{"compound": "WCaO4", "space_group": "Pbcn", "method": "DFT-r2SCAN", "magnetic moment per atom [Bohr magnetons per atom]": 0.00}
{"compound": "Ru2BaAs2", "space_group": "P4/nmm", "method": "DFT-r2SCAN", "cell volume per atom [Å³/atom]": 20.0}
{"compound": "Zr3Te4", "space_group": "P-3m1", "method": "r²SCAN+rVV10", "compression modulus [GPa]": 50}
{"compound": "ordered Ba0.5Ca0.5Al2Si2O8", "space_group": "P-1", "method": "DFT-r2SCAN", "compression modulus [GPa]": 70}
{"compound": "CrSn4O11", "space_group": "P-1", "method": "r²SCAN+rVV10", "cell volume per atom [Å³/atom]": 12.8}
{"compound": "Li5In2SbTe2Se2S4", "space_group": "P2", "method": "r²SCAN+rVV10", "shear modulus G [GPa]": 14, "Young's modulus [GPa]": 36}
{"compound": "V2Ca2O7", "space_group": "P-1", "method": "DFT-HSE06", "calculated direct gap E_g^dir [eV]": 4.58, "observed": "band gap = 2.67 eV (powder, UV-visible absorption edge)"}
{"compound": "ZrSr6O8", "space_group": "Fm-3m", "system": "(111) surface", "method": "DFT-r2SCAN", "E_surf [J/m²]": 1.23}